Simulation summary

Compound & Symmetry & System & Functional & Result & measured \\
\hline
hexagonal CdB$_{7}$N$_{7}$ & P$\bar{6}$, hexagonal & - & r2SCAN+D4 & magnetic moment 0.0 μB per atom & - \\
hexagonal KCuTe & P6$_{3}$/mmc, hexagonal & - & r2SCAN, of the electrons alone, at long wavelengths & refractive index anisotropy (Δn) 0.824 & - \\
orthorhombic Cs$_{4}$K$_{2}$(O$_{2}$)$_{3}$ & Immm, orthorhombic & - & r²SCAN & V/N 24 Å3/atom & - \\
trigonal Ba$_{3}$ZnNb$_{2}$O$_{9}$ & P$\bar{3}$m1, trigonal & - & r²SCAN & formation enthalpy -3.0 eV atom⁻¹ & - \\
LaZn3N3 & P63/m & - & HSE06 & calculated energy band gap 1.7 eV & - \\
Cs6Te2ClF & Fm-3m & - & r2SCAN+rVV10 & formation enthalpy -1.8 eV atom⁻¹ & - \\
hexagonal SrPd$_{9}$Bi$_{2}$P$_{3}$ & P6$_{3}$/mmc, hexagonal & - & r²SCAN & calculated energy band gap 0.0 eV & - \\
orthorhombic Na$_{7}$TaAs$_{4}$ & Pmn2$_{1}$, orthorhombic & - & r2SCAN+rVV10 & static dielectric constant κ 14 & - \\
zincblende MgS & - & - & r²SCAN & V/N 23 Å3/atom & MgS (Fm-3m): volume = 17.61 Å³/atom (diffraction) \\
tetragonal Na$_{2}$CuTaS$_{4}$ & I$\bar{4}$2m, tetragonal & - & r²SCAN & high-frequency relative permittivity 5.90; min. optical phonon freq. 41 cm^-1; highest Γ-point phonon frequency including LO–TO splitting 436 cm^-1; in-phase vibration frequency of Na and its periodic replicas 121 cm^-1 & - \\
scheelite SrWO$_{4}$ & I4$_{1}$/a, tetragonal & - & HSE06 & formation enthalpy -2.7 eV atom⁻¹ & formation enthalpy = -1639 kJ/mol (298 K, Barin's thermochemical tables) \\
Cs3Sb2Br9 & P-3m1 & - & HSE06 & calculated smallest direct gap 2.38 eV & optical gap = 2.3 eV (powder) \\
rhombohedral RhO(OH) & R3m, rhombohedral & compare: structure & PBE against the same structure & PBE energy relative to the lower-energy structure reported in the trial 27 meV atom⁻¹ & - \\
orthorhombic SrPt & Cmcm, orthorhombic & - & r²SCAN & V/N 26 Å3/atom & - \\
rhombohedral BaCeCl$_{6}$ & R$\bar{3}$, rhombohedral & - & r²SCAN & magnetic moment 0.0 μB per atom & - \\
monoclinic LaCF & C2/m, monoclinic & - & r²SCAN & formation enthalpy -2.2 eV atom⁻¹ & - \\
monoclinic NaTiO(PO$_{4}$) & Cc, monoclinic & - & at 0 K, PBEsol & maximum clamped Pockels coefficient r^S 60.79 pm/V; maximum n³r (clamped) 645.8 pm/V; maximum clamped n³r/ε (ε along the applied field) 19.16 pm/V & - \\
monoclinic Ac$_{2}$MgThO$_{6}$ & P2$_{1}$/c, monoclinic & - & r²SCAN & volumetric mass density 8.58 g/cm^3; formation energy with respect to competing phases 135 meV atom⁻¹; cohesion energy 6.69 eV atom⁻¹ & - \\
tetragonal Li$_{2}$SrHfF$_{8}$ & I$\bar{4}$, tetragonal & - & r²SCAN & V/N 12 Å3/atom & - \\
HfTaTe6 & Pm & - & r2SCAN+rVV10 & V/N 28 Å3/atom & - \\
monoclinic Nb$_{2}$Mo$_{2}$O$_{11}$ & C2/m, monoclinic & - & r2SCAN+D4 & formation enthalpy -2.5 eV atom⁻¹ & - \\
tetragonal Ti$_{2}$ZnAl$_{5}$ & I4/mmm, tetragonal & - & r²SCAN & electron-phonon resistivity at 300 K 11 μΩ cm & - \\
monoclinic CsCuTeO$_{3}$ & P2$_{1}$/m, monoclinic & temperature: 300 & Boltzmann equation in PBEsol & mean κ$_{L}$ at 300 K (BTE, PBEsol) 0.56 W/m·K & - \\
cubic CsRbO & F$\bar{4}$3m, cubic & - & r2SCAN+rVV10 & V/N 27 Å3/atom & - \\